Calculated properties

CoPd3Si8 [No. 65], lattice parameters set to CoNi3Si8 values; GGA-PBEsol; density of states within about 0.4 eV of the Fermi level 0.152 states/eV per atom
CuAlO2 [No. 122]; GGA-PBE (remark: doubtful: it includes the strain energy of another functional's geometry); formation energy -1.92 eV per atom
C [No. 69], strained +3% in shear between [010] and [001]; rVV10 (remark: without LO-TO splitting); highest zone-center phonon 1543 cm⁻¹; vs lab value: C (Fmmm): highest zone-centre phonon 1584 cm⁻¹ (nanostructure, Raman)
HfSnS4 [No. 7]; PW91; hole mass (harmonic mean over directions) 0.588 m_e
hexagonal Mn5Si3; MS2; magnetic moment 1.65 μB per atom
MnFeNi2P2 [Pmn21], +2% uniaxial strain along [100]; r²SCAN; magnetic moment 0.81 μB per atom
MnFe2 [P-3m1]; GGA-PBE; volume 11.3 Å³ per atom
CdSnO3 [No. 155], (0001)-plane biaxial strain: -1.5%; GGA-PBEsol; energy relative to the unstrained cell 5.327 meV/atom; mean in-plane stress, positive in tension -4.445 GPa
Sc2InN3 [No. 71]; GGA-PBE; volume 12.0 Å³ per atom
AlF3 [Pm-3m], -3% biaxial strain in the (001) plane; r²SCAN; energy relative to the unstrained cell 27.83 meV/atom; mean in-plane stress, positive in tension -12.98 GPa
rock-salt PbSe [Fm-3m]; PBE+rVV10L; theoretical band gap 0.32 eV; vs lab value: band gap 0.27 eV (approximate)
CaSc2TiO6 [No. 44]; GGA-PBEsol; static dielectric constant 28.3
La2SnN2S2 [P-6m2], at 2 GPa; revPBE+D3(BJ); volume 20.0 Å³ per atom
Cu2GeSTe2 [No. 156]; PET-MAD-S 1.6 (machine-learned potential) (remark: without LO-TO splitting); highest zone-center phonon 208 cm⁻¹
TaNb2C3 [No. 71]; GGA-PBE; density of states within about 0.2 eV of the Fermi level 0.338 states/eV per atom
SbTiO3 [P4mm]; r²SCAN (remark: not the ground state); density of states within about 0.4 eV of the Fermi level 0.280 states/eV per atom; largest spin moment on one atom 0.646 μB